First-principles data

compound & symmetry & system & measured & theory & remark & result \\
\hline
InGaN2 & P3m1 & neutral In vacancy (site 1 of 2), under +2.4% of biaxial strain in the (0001) plane (on the ordered crystal's own axes), 32-atom cell, from the pure elements & - & PBE & doubtful: it includes the strain energy of another functional's geometry & defect formation energy 5.7 eV \\
orthorhombic Sn$_{2}$TiSiO$_{8}$ & Immm & - & - & PBE & - & formation energy from the elements -2.1 eV/atom \\
monoclinic Ta$_{5}$VC$_{6}$ & C2/m & (100)-oriented surface, film thickness 6.6 Å & - & PBEsol & doubtful: it includes the strain energy of another functional's geometry & surface energy 1.6 J m-2 \\
monoclinic PtNiGeSi & P2$_{1}$ & (100)-oriented surface, film thickness 4.9 Å & - & AM05 & - & density of states N(E) averaged over approximately E$_{F}$ ± 0.2 eV 0.359 states/eV per atom \\
hexagonal SiGe & P6$_{3}$mc & (10-10)-oriented surface, 10.2-Å-thick slab passivated with hydrogen & - & HSE06@PBE & - & computed direct band gap 1.398 eV \\
orthorhombic Ni$_{2}$GeSi & Pmn2$_{1}$ & (010)-oriented surface, film thickness 16.2 Å & - & PBE & - & work function Φ 4.7 eV \\
Ga2AlP2As & P3m1 & (11-20) surface, 7.9 Å film & - & SevenNet-0 (machine-learned potential) & - & surface energy 0.7 J m-2 \\
orthorhombic AgInTeSe & Pmm2 & - & - & PBE & - & bulk modulus B$_{0}$ 41 GPa \\
tetragonal Li$_{2}$PtF$_{6}$ (lithium hexafluoroplatinate(IV)) & P4$_{2}$/mnm & (001)-oriented surface, film thickness 13.7 Å & - & LDA & - & surface energy 0.6 J m-2 \\
D0a Cu$_{3}$Al & - & (100)-oriented surface, film thickness 4.2 Å & - & PBEsol+D3(BJ) & - & work function Φ 4.7 eV \\
B2 nickel monoaluminide & Pm-3m & (110)-oriented surface, film thickness 8.1 Å & - & PBEsol & - & density of states N(E) averaged over approximately E$_{F}$ ± 0.2 eV 0.492 states/eV per atom \\
tungstenite (tungsten(IV) sulfide) & P6$_{3}$/mmc & - & formation enthalpy -259.4 kJ/mol (thermochemical tables) & rev-vdW-DF2 & - & formation energy from the elements -1.0 eV/atom \\
rhombohedral AlN (aluminium nitride) & R-3m & neutral vacant aluminum site, biaxial ε$_{∥}$ = +0.8% on (111), 32 atoms/cell & - & PBEsol & doubtful & cell spin magnetic moment 0.901 μ_B \\
rhombohedral ZnSiSb$_{2}$ & R3m & (11-20)-oriented surface, film thickness 10.7 Å & - & r2SCAN+SOC & - & density of states N(E) averaged over approximately E$_{F}$ ± 0.2 eV 0.194 states/eV per atom \\
SnGeSi4 & Imm2 & - & - & HSE06@PBE & - & computed electronic band gap 0.7 eV \\
rhombohedral Ga$_{4}$AlAs$_{5}$ & R3m & neutral vacant gallium site (site 4 of 4), relative to the pure elements, supercell of 40 atoms & - & SevenNet-l3i5 (machine-learned potential) & - & defect formation energy 2.1 eV \\
Ca2Y2CAs2 & P-6m2 & - & - & r2SCAN & - & formation energy from the elements -0.8 eV/atom \\
monoclinic Sb$_{2}$S$_{3}$ (diantimony trisulfide) & C2/m & 2D sheet, 2 ML & - & r2SCAN+rVV10 & - & EA 4.8 eV \\
GeSi2N4 & Cc & - & - & PBEsol & doubtful: it includes the strain energy of another functional's geometry & formation energy from the elements -0.8 eV/atom \\
orthorhombic Ta$_{2}$NbSi$_{6}$ & C222 & neutral vacant niobium site, relative to the pure elements, supercell of 36 atoms & - & r2SCAN & - & defect formation energy 4.0 eV \\
GeSiO4 & C2221 & In substituting for Ge, 1 in 4 & - & HSEsol & doubtful & cell spin magnetic moment 0.496 μ_B; maximum spin magnetic moment on a single atom 0.159 μ_B \\
AuCu3-type LaBi$_{3}$ & - & (111)-oriented surface, film thickness 5.8 Å & - & r2SCAN & - & density of states N(E) averaged over approximately E$_{F}$ ± 0.2 eV 0.821 states/eV per atom \\
Janus PtSSe & - & 2D sheet, number of layers: 1 & - & rev-vdW-DF2 & doubtful & ionization potential (IP) 6.5 eV \\
monoclinic Sc$_{4}$InN$_{5}$ & C2/m & (100)-oriented surface, film thickness 13.8 Å & - & PET-MAD-S 1.6+D3(BJ) (machine-learned potential) & - & surface energy 3.9 J m-2 \\
rhombohedral W$_{4}$SeS$_{7}$ & R3m & 2D sheet, number of layers: 1 & - & HSE06@PBE & - & computed direct band gap 2.357 eV \\
TiZr$_{2}$S$_{6}$ & - & 2D sheet & - & PBEsol & - & ionization potential (IP) 6.1 eV \\
trigonal Ga$_{4}$Te$_{2}$SeS & P3m1 & - & - & PBE+D3(BJ) & - & computed HOMO-LUMO gap 0.025 eV \\
rhombohedral Cd$_{2}$HfGeO$_{6}$ & R3 & - & - & PBE & - & formation energy from the elements -2.0 eV/atom \\
zinc-blende gallium monoarsenide & - & bismuth atom occupying an arsenic lattice site, 1-in-16 replacement & - & PBEsol & - & ΔE$_{sub}$ 1.1 eV \\
triclinic Ga$_{10}$AlInP$_{10}$As$_{2}$ & P1 & - & - & PBE & - & hole effective mass m$_{h}$* harmonically averaged over directions 0.217 mₑ \\
fcc cobalt metal & - & - & Co (cubic close-packed (fcc), nanocrystalline, Fm-3m): ordered moment 1.8 μB (film, 21.6 nm, for Co, 300 K, SQUID magnetometry) & PBEsol & - & N(E$_{F}$) 1.189 states/eV per atom; average Fermi velocity 3.732 10⁵ m/s; spin polarization near E$_{F}$ -75.39 %; maximum spin magnetic moment on a single atom 1.612 μ_B \\
InGaAlP3 & Cm & (010) surface, 7.9 Å film & - & WC & doubtful: it includes the strain energy of another functional's geometry & surface energy 0.9 J m-2 \\